KLiNb2S6 in R3, +3% biaxial strain in the (10-10) plane by MACE-MPA-0 (machine-learned potential) => volume 27.1 Å3/atom
Sr3Ta2TiO9 in P-3m1, -2.4% uniaxial strain along [11-20] by PBEsol+D3(BJ)-ATM => volume 12.3 Å3/atom
Nb4WCr3N4 in Amm2 by hybrid DFT (HSE06) => volume 11.2 Å3/atom
Al3S4 in Fd-3m by OFR2 => volume 17.9 Å3/atom
In3Te4 in R-3m by HSE06+D3(BJ) => volume 29.0 Å3/atom
LaPd4Al2 in I4/mmm by DFT (r2SCAN) => volume 17.3 Å3/atom
Mg2Ni10As3P in C2, -1.5% biaxial strain in the (010) plane by DFT (PBEsol) => volume 12.6 Å3/atom
CsRbCd2SbAs in Imm2 by hybrid DFT (HSE06) => volume 33.9 Å3/atom
La4Zn2In in R-3m by r²SCAN+SOC => volume 29.8 Å3/atom
Sc2Pd3ZnSi4 in P-4m2 by HISS => volume 15.8 Å3/atom
CoPt7 in I4/mmm by PET-OMat-S (machine-learned potential) => volume 15.1 Å3/atom
ScTaS4 in P2/m by rVV10 => volume 21.5 Å3/atom
HfZr4Ag in P4/mmm by PET-OMat-S (machine-learned potential) => volume 22.1 Å3/atom
anti-CdI2-type dititanium oxide, -3% uniaxial strain along [1-100] by DFT (r2SCAN) => volume 12.0 Å3/atom
YBiO4 in I41/amd, -0.8% biaxial strain in the (001) plane by DFT (PBEsol) => volume 15.2 Å3/atom
InLiO2 in P63/mmc by DFT (LDA) => volume 13.1 Å3/atom
BaPbMnO4 in I4mm by DFT (r2SCAN) => volume 14.1 Å3/atom
PdSn3 in Cmce, +1% biaxial strain in the (100) plane by DFT (r2SCAN) => volume 23.3 Å3/atom [experiment: unstrained PdSn3 (Cmce): volume = 22.60 Å³/atom (diffraction)]
Ba2LaCoO6 in Fm-3m, +2% biaxial strain in the (001) plane by PET-OMat-S (machine-learned potential) => volume 15.4 Å3/atom
AgCo3Al4 in P4/mmm by MACE-MPA-0 (machine-learned potential) => volume 12.7 Å3/atom
Hf5Zr3N8 in P2/m, -2.25% biaxial strain in the (001) plane by MACE-MPA-0 (machine-learned potential) => volume 11.6 Å3/atom
YPo in Fm-3m by DFT (r2SCAN) => volume 31.8 Å3/atom [experiment: volume = 30.53 Å³/atom (diffraction)]
Cd3HgS2Se2 in R3m, +1.6% biaxial strain in the (11-20) plane by DFT (PBEsol) => volume 27.1 Å3/atom
Ca3SeO6 in R-3 by DFT (r2SCAN) => volume 12.3 Å3/atom